DFT results

- zinc-blende iron mononitride [F4̄3m, cubic], under uniaxial strain of +0.8% in the [110] direction: PET-OMat-S (machine-learned potential) atomic volume 9.4 A^3/atom; vs measured: unstrained FeN (F-43m): volume 9.99 Å³/atom (diffraction)
- In₄CoLu [P2/m, monoclinic]: PBE atomic volume 22.8 A^3/atom
- Ni₄Pt₃CoSi₈ [Pm, monoclinic]: PET-OMat-S (machine-learned potential) (remark: without LO-TO splitting) highest phonon wavenumber at q = 0 (without LO–TO splitting) 457 cm⁻¹
- wurtzite MgO [P63mc]: MACE-MPA-0 (machine-learned potential) bulk elastic modulus 120 GPa; vs measured: MgO (phase not stated): bulk modulus 156 GPa (isothermal, Murnaghan fit to 94.1 GPa, diamond anvil compression)
- 3R-MoS2 [R3m], +2% uniaxial strain along [0001]: HSE06@PBE theoretical E_gap 1.35 eV
- Pt3CoNi8 [Pmmm], on the lattice of Fe3CoNi8: PBEsol DOS near EF (about ±0.4 eV) 1.357 states/eV per atom, near-EF spin polarization -43.70 %, largest on-site spin moment 1.636 μB
- VPbS₃ [Pm3̄m, cubic]: PBEsol mass per unit volume 6.051 g cm⁻³, nearest-neighbor distance averaged over all atoms 2.490 Å, a-axis length 4.598 Å, avg. NN distance at the S site (2 neighbors) 2.299 Å
- 27R-silicon carbide, under biaxial strain of +2% in the (0001) plane: GFN1-xTB (tight binding) atomic volume 11.7 A^3/atom; vs measured: unstrained SiC (27-layer polytype, R3m): volume 10.34 Å³/atom (diffraction)
- Sr2Cl2BrI [R3m], +3.6% biaxial strain in the (0001) plane, other dimensions held: HSE06@PBE theoretical E_gap 5.01 eV
- MgZn2Se3 [P3m1]: r2SCAN0 theoretical E_gap 3.51 eV
- CaCu5-type Co₅La: WC DOS near EF (about ±0.2 eV) 1.658 states/eV per atom, near-EF spin polarization -79.93 %, largest on-site spin moment 1.468 μB; vs measured: ordered moment 1.6 μB (for Co, 293 K, time-of-flight neutron powder diffraction)
- Sn₄Se₃S₅ [Cm, monoclinic]: PBE+D3(BJ) theoretical E_gap 0.87 eV; vs measured: SnS1.25Se0.75 (alloy, P-3m1): optical gap 1.71 eV (300 K, piezoreflectance)
- In2PAs [P3m1]: PET-OMat-S+D3(BJ) (machine-learned potential) (remark: without LO-TO splitting) highest phonon wavenumber at q = 0 (without LO–TO splitting) 320 cm⁻¹
- HZO [Pmmn, orthorhombic]: r2SCAN theoretical E_gap 4.77 eV
- CuI, sheet, +3% uniaxial strain in its plane, at right angles to a shortest lattice vector, other dimensions held: PBEsol+D3(BJ) ΔE vs. the undeformed cell 3.711 meV atom⁻¹, uniaxial stress (tension positive) 1.103 N/m
- Cu₃NiRu [I4mm, tetragonal]: PET-OMat-S (machine-learned potential) frequency of the lowest Γ-point optical mode (negative values denote imaginary frequencies) 91.67 cm⁻¹